Simulation summary

crystal  symmetry  case  theory  result  experiment
Zn2C2Co3Ni3  R-3m  1 + 1 superlattice  GGA-PBEsol  mean density of states in a window of roughly ±0.4 eV centred on EF 0.700 states/eV per atom  -
HfZrSO  P-6m2, hexagonal  superlattice with 2/2 periodicity  GGA-PBEsol  mean density of states in a window of roughly ±0.4 eV centred on EF 0.151 states/eV per atom  -
ScVAlAs  Pm, monoclinic  -  optB86b-vdW  mean density of states in a window of roughly ±0.4 eV centred on EF 0.606 states/eV per atom  -
TaNbC2  P321  -  GGA-PBE  mean density of states in a window of roughly ±0.4 eV centred on EF 0.562 states/eV per atom  -
GaZnSb  F-43m, cubic  -  GGA-PBE  mean density of states in a window of roughly ±0.4 eV centred on EF 0.288 states/eV per atom  -
W  Im-3m  -  GGA-PBE  mean density of states in a window of roughly ±0.4 eV centred on EF 0.473 states/eV per atom; intraband plasma frequency ωp (isotropic average) 7.431 eV; direction-averaged ρλ 8.545 10⁻¹⁶ Ω m²  plasma energy = 6.2 eV (295 K, Drude fit); W (Im-3m): product of resistivity and mean free path = 10.1 10⁻¹⁶ Ω m² (film, by Fuchs' model, Fuchs-Sondheimer fit of resistivity against thickness)
TaNbW2S4Se4  Pm, monoclinic  superlattice with 2/2 periodicity  DFT-LDA  mean density of states in a window of roughly ±0.4 eV centred on EF 0.441 states/eV per atom  -
SnGeSe4  P-3m1  2 + 2 superlattice  DFT-LDA  mean density of states in a window of roughly ±0.4 eV centred on EF 0.269 states/eV per atom  -